DFT results

According to PBEsol+U, tetragonal CuGaCl4 in I-4 (remark: doubtful) has a hole mass (harmonic mean over directions) of 2.786 m_e. According to LDA, Sc4Pd3Zn in P4/mmm (remark: doubtful: it includes the strain energy of another functional's geometry) has a formation energy of -0.79 eV per atom. According to PBEsol, PbCd2ZnSe4 in Cm (+0.8% biaxial strain in the (010) plane) has an energy relative to the unstrained cell of 0.628 meV/atom and a mean in-plane stress, positive in tension of 0.534 GPa. At the rVV10 level, AlGa3Sn4Te4 in Pm shows a calculated band gap of 0.00 eV. According to r2SCAN, hexagonal CaS in P63/mmc has a calculated band gap of 3.19 eV. As measured, CaS (Fm-3m) has a band gap of 4.43 eV (roughly, an indirect gap between Γ and X, at an unstated temperature). According to MS2, rhombohedral CsRbSn2O3 in R-3m (shear strain of +2.4% between the [1-100] and [0001] directions) has a mean electron effective mass of 0.32 electron masses. At the PBEsol level, cubic H8N2ClF in F-43m (at p = 5 GPa) shows a hole mass (harmonic mean over directions) of 1.397 m_e. According to LDA, rhombohedral VSn2S6 in R-3 (same cell size and shape as NbSn2S6) has a density of states within about 0.2 eV of the Fermi level of 0.461 states/eV per atom.